TM gives Al3GaP2Sb2 [Cm, monoclinic] an effective mass of electrons of 0.24 m_e.

DD-PBE0 gives Te substituting for S (next to 2 Cu and 1 V) in RbCu2VS4 [Ama2] (1 in 16) a calculated largest eigenvalue gap in the neighborhood of the Fermi level of 2.398 eV and a calculated E_LUMO − E_HOMO of 2.398 eV. In the lab, undoped RbCu2VS4 (Ama2) shows a band gap of 1.45 eV (optical measurement).

PBEsol gives B2 AlRh a DOS near E_F (about ±0.4 eV) of 0.349 states/eV per atom.

r2SCAN predicts that AuPd [C2/m, monoclinic] has a cell parameter a of 9.423 Å, a cell parameter along the b axis of 2.854 Å and a c-axis length of 4.895 Å.